formula  space group  case  functional  calculated bandgap energy [eV]  expt.
WSSe  P-6m2  -  r²SCAN+rVV10  0.92  WSSe (P3m1): optical gap 1.9 eV (film, 1 layer, 0 K, photoluminescence)
WRe3  Pmma  -  revPBE  0.00  -
zinc-blende GaN  -  +0.5% uniaxial strain along [111]  PBE0@PBE  3.62  unstrained GaN (zincblende, F-43m): band gap 3.3 eV (0 K)
ScGaAl2As4  P4/mmm  -  r²SCAN  0.00  -